Q: What does HSE06+D3 give for C8H8O2Te2 (P-1)?
A: The lattice constant a is 4.090 Å, the lattice constant b is 5.917 Å, the lattice constant c is 10.51 Å, the density is 2.621 g/cm³ and the mean distance to the nearest neighbour is 1.240 Å.

Task: estimate the DD-PBE0 result for Cs6O2ClBr (Cmmm).
Answer: calculated smallest direct gap 2.856 eV

Q: What does DFT-PBEsol give for Rh2CoSn (I4/mmm)?
A: The lattice constant a is 3.995 Å, the lattice constant c is 7.143 Å, the density is 11.17 g/cm³ and the mean distance to the nearest neighbour is 2.679 Å.
In the lab, Rh2CoSn (I4/mmm) shows a = 4.14, c = 6.9 Å.

Task: estimate the vdW-DF-C09 result for Ge3Se2S (Amm2) (remark: doubtful: it includes the strain energy of another functional's geometry).
Answer: formation energy -0.3 eV/atom

Task: estimate the DFT-r2SCAN result for BaCu2TiS4 (I222) (at 1.5 GPa).
Answer: calculated band gap 0.8 eV

Task: estimate the DFT-r2SCAN result for RhSn2 (Pnma).
Answer: formation energy -0.2 eV/atom

Q: What does DFT-r2SCAN give for Sr4In2Ag6Sn3Ge5 (Fmm2)?
A: The density of states within about 0.4 eV of the Fermi level is 0.259 states/eV per atom.

Task: estimate the DFT-PBEsol result for Ca2SiTe4 (P21/m).
Answer: electron effective mass 0.35 m_e

Q: What does SevenNet-0 (machine-learned potential) give for BaMg2P2O8 (P-3) (-3% biaxial strain in the (0001) plane)?
A: The volume is 15 Å³/atom.

Q: What does DFT-r2SCAN give for NiPt (Amm2) (-0.5% uniaxial strain along [001])?
A: The reflectance at 589 nm is 67.73 %, the refractive index at 589 nm is 2.577, the extinction coefficient at 589 nm is 4.376, the refractive index at 193 nm is 1.284 and the extinction coefficient at 193 nm is 1.610.

Q: What does MGGAC give for HfTiZr4Si4 (P4/m) (-2% biaxial strain in the (001) plane)?
A: The calculated band gap is 0.0 eV.

Task: estimate the DFT-r2SCAN result for Cd6S3Se2Te (R3m).
Answer: density 5.188 g/cm³, mean distance to the nearest neighbour 2.599 Å, lattice constant a 4.302 Å, lattice constant c 63.28 Å and mean distance from the Cd site to its 4 nearest neighbours 2.639 Å

Task: estimate the LDA (VWN) result for bcc SF6 (Im-3m) (at 2 GPa).
Answer: calculated band gap 6.6 eV

Q: What does DFT-r2SCAN give for Rb2HgSnSe4 (I-42m)?
A: The hole mass (harmonic mean over directions) is 0.772 m_e, the shear modulus (Hill average) is 11.78 GPa, the Young's modulus (Hill average) is 29.82 GPa, the elastic constant C11 is 36.66 GPa and the elastic constant C12 is 11.18 GPa.

Q: What does DFT-HSE06 give for Li2PbF6 (lithium hexafluoroplumbate) (R3)?
A: The electron effective mass is 1.03 m_e.

Task: estimate the PBEsol+DMFT result for Pd3ZnO6 (Cmmm).
Answer: largest lasting moment of a d shell in the paramagnet 0.000 μB and largest instantaneous moment of a d shell 0.879 μB

Q: What does PET-OMAD-S (machine-learned potential) give for Mn5CoNi (R3m) (-1% biaxial strain in the (0001) plane)?
A: The volume is 10 Å³/atom.

Task: estimate the DFT (LDA) result for AlBNSb (P3m1) (remark: doubtful: it includes the strain energy of another functional's geometry).
Answer: formation energy -0.2 eV/atom

Q: What does DFT-HSE06 give for NbAu2 (P6/mmm) (+3% biaxial strain in the (0001) plane, other dimensions held) (remark: doubtful)?
A: The mean Fermi velocity is 8.011 10⁵ m/s.

Q: What does HSE06+D3 give for C28H12F4N4O2S2 (P-1) (at 2 GPa) (remark: doubtful)?
A: The hole mass (harmonic mean over directions) is 1.361 m_e.

Task: estimate the MACE-MPA-0 (machine-learned potential) result for CaPdGe (P21/c).
Answer: shear modulus (Hill average) 26.46 GPa, Young's modulus (Hill average) 68.76 GPa, Poisson's ratio (Hill average) 0.299, longitudinal speed of sound in a polycrystal 3.991 km/s, transverse speed of sound in a polycrystal 2.135 km/s and elastic Debye temperature 257.8 K

Q: What does PET-MAD-S 1.6 (machine-learned potential) give for NaAlSe2 (I-42d)?
A: The volume is 26 Å³/atom.
Measurements on NaAlSe2 (C2/c) find a volume of 24.88 Å³/atom (diffraction).

Task: estimate the DFT-PBEsol result for Sr3HfTiMnO9 (P3m1) (on the lattice of Ba3HfTiMnO9).
Answer: magnetic moment 0.2 μB/atom

Task: estimate the DFT-PBEsol result for Zn3Al2S5Se (R3) (+2% biaxial strain in the (0001) plane).
Answer: volume 21 Å³/atom